Computed values

BCu4In3S16Si4 in No. 81 was studied in hybrid DFT (HSE06), where its calculated Eg equals 3.03 eV.
Within DD-RSH-CAM with spin-orbit coupling, As6BeSi3Zn2 in No. 43 is found to have a calculated Eg of 1.62 eV.
AsMg2N3 in No. 36 was studied in HSE06 (on a learned potential's structures, which DFT didn't relax again where its forces were small, with any size correction from that potential's own relaxations, and in HSE06's lattice), where its HSE06-calculated migration energy Em of Cu_i along the easiest route equals 0.26 eV.
Interstitial H in CsAlTiO4 in Pna21 was studied in the study of a defect (r2SCAN, against HSE06's band edges), where its defect formation energy (DFE) with EF at the center of the band gap, under defect-favoring growth conditions equals 0.81 eV.
Cu2Te4W in No. 121 was studied in DFT (r2SCAN), where its total magnetic moment per atom equals 0.00 μB/atom.
Within r2SCAN+U+rVV10, Co3Mn4O14 in C2 is found to have a sliding barrier ΔE_slide of 0.17 meV Å⁻² and a barrier height for layer gliding (at the higher-barrier gap where there are two) of 0.40 meV Å⁻².
Cu2K2S4Th in No. 12 was studied in DD-r2SCANH with spin-orbit coupling, where its calculated Eg equals 2.45 eV. Experimentally, Cu2K2S4Th (C2/m) has a band gap of 2.17 eV (optical measurement).
Ag2CdGeSe4 in No. 82 was studied in HSE06 with spin-orbit coupling, where its offset of the lowest direct bandgap above the fundamental bandgap (HSE06 hybrid functional with spin–orbit interaction) equals 0.00 eV and its HSE06 band gap reduction due to spin-orbit coupling equals 0.08 eV.